calcium oxide by r²SCAN+rVV10 (remark: without LO-TO splitting) => highest phonon wavenumber at q = 0 (without LO–TO splitting) 292 cm^-1; vs measured: highest zone-centre phonon = 295 cm⁻¹ (infrared dielectric response)
pyrite-type silicon diarsenide by OFR2 => computed band-gap energy 0.00 eV
1T-platinum disulfide (P3̄m1, no. 164) by r²SCAN+D4 => atomic volume 18.9 Å³ per atom; vs measured: volume = 18.26 Å³/atom (diffraction)
hcp dysprosium (P6₃/mmc, no. 194) by LAK => bulk modulus B0 43 GPa; vs measured: bulk modulus = 41 GPa (293 K, adiabatic)
Ag3PO4 (P-43n) by r2SCAN => atomic volume 13.6 Å³ per atom; vs measured: volume = 13.68 Å³/atom (diffraction)
α-sodium iridate by r²SCAN+rVV10 => a 5.454 angstrom, unit-cell parameter b 9.425 angstrom, c 5.509 angstrom, interaxial angle β 109.63 deg; vs measured: a = 5.427, b = 9.395, c = 5.614 Å (monoclinic honeycomb, single crystal, x-ray diffraction, on the paper's own axes)
cyanospinel potassium tetracyanomercurate by vdW-DF3-opt2 => bulk modulus B0 18 GPa
nantokite (copper(I) chloride) by PBE+D3 => G_iso 8.58 GPa, Young's modulus of a randomly oriented polycrystal 24.5 GPa, polycrystalline Poisson's ratio ν 0.428, elastic tensor component C11 63.5 GPa, elastic tensor component C12 53.8 GPa, elastic tensor component C13 53.8 GPa; vs measured: shear modulus = 8.9 GPa, Young's modulus = 24.8 GPa, Poisson's ratio = 0.396 (zincblende, Hill average from single-crystal stiffnesses, ultrasonic pulse), C11 = 47 GPa (sphalerite, 300 K), C12 = 36.3 GPa (single crystal, 300 K)
zinc-blende cadmium sulfide by HSE06 => G_iso 18.7 GPa, Young's modulus of a randomly oriented polycrystal 50.7 GPa, polycrystalline Poisson's ratio ν 0.357, elastic tensor component C11 73.3 GPa, elastic tensor component C12 52.2 GPa, elastic tensor component C13 52.2 GPa; vs measured: CdS (P63mc): shear modulus = 15 GPa, Poisson's ratio = 0.364 (isotropic average of measured elastic constants); CdS (hexagonal, P63mc): Young's modulus = 42 GPa (polycrystal, 293 K)
potassium lead chloride (P2₁/c, no. 14) by PBE, Reuss's bound, as under hydrostatic pressure (remark: it relaxed far from the starting structure) => bulk modulus B0 14 GPa
alpha′-NaV₂O₅ by HSE06 => spin moment of vanadium 0.39 μB
corundum-type titanium(III) oxide (R3̄c, no. 167) by PBEsol => a 5.042 angstrom, c 13.859 angstrom; vs measured: a = 5.149, c = 13.642 Å (corundum, 298 K)